First-principles data

Al4Zr4Te3Se (I4mm) | SCAN+rVV10 | theoretical band gap: 0.00 eV
Hf2CSn(11-20) surface (R3m, #160), film 6.6 angstroms in thickness | r2SCAN | work function: 3.62 eV
Sc2TaNbO8 (C2, #5) | sX-LDA | theoretical widest gap near the Fermi level: 4.882 eV | theoretical gap between filled and empty levels: 4.882 eV
Nb3Ni5Sb5(100) surface (C2, #5), film 13.8 angstroms in thickness | LDA | theoretical band gap: 0.00 eV
Y2Pt3AuAl4 (P-4m2), neutral Au-on-Y antisite, 30-atom cell | vdW-DF2 | density of states within about 0.4 eV of the Fermi level: 0.542 states/eV per atom
Sc3As2S(10-10) surface (P-3m1, #164), film 16.3 angstroms in thickness | r2SCAN | mean distance to the nearest neighbour: 2.623 Å | distance between the film's outermost nuclei: 15.54 Å | shortest distance between two atoms: 2.499 Å
ordered Cd0.2Zn0.8O (I-4m2, #119) | HSE06 | theoretical widest gap near the Fermi level: 1.904 eV | theoretical gap between filled and empty levels: 1.904 eV
ordered Ba0.5Ca0.5Te2(100) surface (P4/nbm, #125), film 10.3 angstroms in thickness | HSE06 | theoretical smallest direct gap: 1.857 eV
Ru3Pt5 (P4/mmm) | vdW-DF2 | density of states within about 0.2 eV of the Fermi level: 1.340 states/eV per atom
Ta2W5 (R-3m, #166) | r2SCAN+SOC | volume: 16.4 Å³/atom
TaW3MoN5 (P3m1), neutral W-on-Mo antisite, 40-atom cell, from the pure elements | r2SCAN (remark: doubtful: the cells may differ in a second way, such as a distortion that only some of them made, so their differences needn't come from the stated change) | formation energy: 0.55 eV
nickel monosilicide (NiSi) (Pmmn, #59), (100) slab, film 4.4 angstroms in thickness | LDA (remark: doubtful: it includes the strain energy of another functional's geometry) | surface energy: 2.08 J/m2
zircon-type bismuth orthovanadate, rhenium-for-vanadium substitution, sublattice concentration 1/6 | r2SCAN (remark: doubtful: differences from other cells or methods may come from unequal k-meshes, smearings or other settings) | largest spin moment on one atom: 0.817 μB
In2AlPSb2 (I-4m2), (100) surface, 8.8 Å film | HSE06 | theoretical smallest direct gap: 1.403 eV
Rh2O3(II)-type Fe2O3 (Pbcn) | LDA | net magnetic moment: 1.29 μB/atom; vs experiment: Fe2O3 (γ (maghemite)): saturation moment per atom = 0.478 μB (0 K)
CeAl(110) surface (Cmcm, #63), film 8.6 angstroms in thickness | PBEsol | density of states within about 0.2 eV of the Fermi level: 3.050 states/eV per atom | spin polarisation near the Fermi level: 60.58 % | largest spin moment on one atom: 0.906 μB
Pd2AuCuSn4 (P-3m1, #164) | PBEsol | theoretical band gap: 0.00 eV
RbLiZnO2 (I-4m2, #119), sodium-for-lithium substitution, sublattice concentration 1/5 | PET-OMat-S (machine-learned potential) | substitution energy: 1.58 eV
CmPt2 (Fd-3m), neutral Cm-on-Pt antisite, 24-atom cell, Cm-rich | r2SCAN | formation energy: 0.45 eV
Sn3Ge3Si8 (R3m, #160), hydrogen-for-germanium substitution (site 3 of 3), sublattice concentration 1/9 | PBEsol (remark: doubtful: it relaxed to a cell whose proportions differ from the given one's by over 8%) | substitution energy: 1.49 eV
ordered Zr0.5Ti0.5O2 (P2/c, #13), yttrium-for-zirconium substitution, sublattice concentration 1/4 | r2SCAN | theoretical widest gap near the Fermi level: 3.392 eV | theoretical gap between filled and empty levels: 0.000 eV; vs experiment: undoped Zr0.5Ti0.5O2 (alloy, Pbcn): band gap = 3.65 eV (diffuse reflectance at room temperature)
Ir3Rh, (111) surface slab, around 9 angstroms thick, outermost rhodium swapped out for iron | r2SCAN (remark: doubtful) | density of states within about 0.2 eV of the Fermi level: 1.128 states/eV per atom
Ga6PAs5(010) surface (Cm, #8), film 6.0 angstroms in thickness | r2SCAN | mean distance to the nearest neighbour: 2.408 Å | distance between the film's outermost nuclei: 4.449 Å | shortest distance between two atoms: 2.379 Å
MgTi4O8(001) surface (F-43m, #216), film 4.2 angstroms in thickness | HISS (remark: doubtful) | theoretical band gap: 0.35 eV